compound	space group	system	experiment	method	result
Mg5SiAs2	R-3m	wavelength: 850, thickness: 600, diameter: 5, bias: 1.2, gap: HSE06, bands: hse06	-	a photodiode's simulation (drift-diffusion, with HSE06's gap and carriers and r2SCAN's spectrum)	photodiode bandwidth 8.37 GHz; quantum efficiency at 850 nm 8 %; bandwidth-efficiency product 0.68 GHz; saturation current density 4163.9 A/cm²
Y2Mo4O15	P2_1/c	-	-	DFT-r2SCAN	bulk modulus 47 GPa
SrCaVMoO6	P2_1	wavelength: 633, thickness: 10	-	r2SCAN, from the optical spectrum	plasma energy of the free electrons 1.73 eV
Sr2PbZr3O9	Pnma	-	-	DFT-HSE06	calculated least direct gap 4.81 eV
Tl2PbVO4	P2_1/m	-	-	r2SCAN+U	formation energy -1.6 eV/atom
ordered ZnGe0.5Si0.5As2	P222_1	-	-	DFT-HSE06	formation energy -0.2 eV/atom
PtHfO4	P2/c	-	-	DFT-r2SCAN	net magnetic moment 0.0 μB/atom
LaLuO3	Pnma	-	-	DFT-r2SCAN	density 8.21 g/cm³; energy above competing phases -12 meV/atom; cohesive energy 7.14 eV/atom
Cu2HgZn2Si2Te8	P-4	temperature: 600, bands: hse06, carriers: holes, doping: 19	-	strained cells' stresses (r2SCAN)	longitudinal modulus, as AMSET was given it 70 GPa
Na2CaNb4O8	Cmce	-	-	the Bethe-Salpeter equation (on r2SCAN's bands)	binding energy of the lowest singlet exciton by the Bethe-Salpeter equation 0.161 eV; best-polarised oscillator strength of the first bright exciton 2.1 per nm³; total oscillator strength of the first bright exciton 0.69 per nm³; separation of the lowest singlet from the first that isn't dark 0.000 meV; separation of the first bright exciton from the lowest singlet 0.000 meV
CeHf7O16	P2	temperature: 300	-	Boltzmann equation in r2SCAN	mean lattice thermal conductivity in r2SCAN at 300 K 5.9 W/(m K); lattice thermal conductivity in its worst direction at 300 K by the Boltzmann equation in r2SCAN 3.62 W/(m K); ratio of the best direction's lattice thermal conductivity to the worst's at 300 K by the Boltzmann equation in r2SCAN 1.99; mean width of the phonons, as a share of their frequency, at 300 K by the Boltzmann equation in r2SCAN 1.78 %; share of the lattice thermal conductivity that is tunnelling between modes at 300 K by the Boltzmann equation in r2SCAN 9.32 %
RbLiScIn3Te6	R3m	-	-	DFT-r2SCAN	density 5.63 g/cm³; energy above competing phases 78 meV/atom; cohesive energy 3.11 eV/atom; states at Fermi level 0.14 per eV per atom
LiInCl2	I4/mcm	-	-	HSE06+D3	calculated band gap 0.0 eV
ordered K0.5Na0.5Sn0.5Si1.5As3	C2/c	temperature: 300	-	DFT-r2SCAN	lattice thermal conductivity along c at 300 K by the Boltzmann equation in r2SCAN 0.37 W/(m K)
BaGeSe2	P1	-	-	r2SCAN+rVV10	volume 29 Å³/atom
ordered Zr0.75Ti0.25O2(21-1)	P2_1	-	-	r2SCAN+rVV10	surface energy 1.3 J/m2
LiMg2SbP	Cm	-	-	rev-vdW-DF2	volume 23 Å³/atom
ordered YAg3OBr3.5Cl0.5	P4mm	-	-	DFT-r2SCAN	calculated band gap 1.3 eV
CaSn2O5	Cmcm	-	-	G0W0 with spin-orbit coupling	calculated band gap 3.8 eV
TlIn2S4	Fd-3m	-	-	DFT-r2SCAN	spin polarisation of the current, negative for the minority spin 0.00 %; lowest plasma frequency of any direction 2.54 eV; highest plasma frequency of any direction 2.54 eV; resistivity times mean free path 35.6 10⁻¹⁶ Ω m²; resistivity times mean free path, along the best axis 35.6 10⁻¹⁶ Ω m²; resistivity times mean free path, along the worst axis 35.6 10⁻¹⁶ Ω m²
zinc-blende magnesium selenide	-	-	MgSe (Fm-3m): bulk modulus 62.8 GPa (powder, energy-dispersive X-ray diffraction under pressure)	r2SCAN+rVV10	bulk modulus 51 GPa
Ni2Ir2Pt	C2/m	-	-	DFT-r2SCAN	volume 13 Å³/atom
Pt5Te6	R-3m	spin-orbit: if heavy	-	the Boltzmann equation for a metal (r2SCAN, scaled by Ziman's formula, with PBEsol's spin-orbit correction)	phonon-limited resistivity at 77 K by Ziman's formula in r2SCAN, with any correction for spin-orbit coupling 5.29 μΩ cm
PtSnS	Pca2_1	-	-	DFT-r2SCAN	net magnetic moment 0.0 μB/atom
TiTaRe2	R-3m	(02-21) surface	-	DFT-r2SCAN	surface energy 3.5 J/m2
Th2ZrS6	P-62m	-	-	r2SCAN+rVV10	volume 21 Å³/atom
Mg15Al2N2	P3m1	-	-	DFT-r2SCAN	formation energy -0.3 eV/atom
Sr3Mg6Si5	P6_3/m	-	-	DFT-r2SCAN	density 2.78 g/cm³; energy above competing phases 75 meV/atom; cohesive energy 3.10 eV/atom
Cu2Ta4O11	P212121	-	-	r2SCAN+U	volume 12 Å³/atom
AgRhS2	R3m	-	-	G₀W₀@r2SCAN (with r2SCAN's spin-orbit coupling added)	calculated excess of the least direct gap over the band gap by G0W0 with spin-orbit coupling 0.14 eV
LuAlO3	P63/mmc	-	LuAlO3 (Pnma): refractive index 1.94 (298 K, Ce-activated)	HSE06, of the electrons alone, at long wavelengths	birefringence 0.049; refractive index 1.852
TaBeB	I-4m2	-	-	DFT-r2SCAN	formation energy -0.7 eV/atom